KAlTe₂ (potassium aluminum telluride) in I4/mcm, #140 | PBEsol+D3(BJ) | highest zone-centre vibration of the computed cell 344.9 cm⁻¹
AuNa₄HCl₂ in P2/m, #10 | r2SCAN0 | theoretical band gap 3.67 eV
MnCo₄Ga₃ intermetallic in R-3m, #166, -2.4% biaxial strain in the (0001) plane | r2SCAN | lowest optical phonon at the zone centre (negative if imaginary) 149.3 cm⁻¹
InGa3AsBi3 in Amm2, -0.5% biaxial strain in the (001) plane | MACE-MPA-0+D3(BJ) (machine-learned potential) | volume 30.6 Å³/atom
10H-ZnS in P6₃mc, #186, +0.75% biaxial strain in the (11-20) plane | PBEsol | volume 19.4 Å³/atom [measured: unstrained ZnS (10-layer polytype, P63mc): volume 19.76 Å³/atom (diffraction)]
La₂ZrScGe₂ (lanthanum zirconium scandium germanide) in Immm, #71, at 4 GPa | HSE06 | lowest optical phonon at the zone centre (negative if imaginary) 76.59 cm⁻¹
Sr2Si3Al in P-6m2 | r2SCAN-L | formation energy -0.39 eV/atom
IrAsTe in Pmn2₁, #31 | PET-OMAD-S (machine-learned potential) | bulk modulus 136 GPa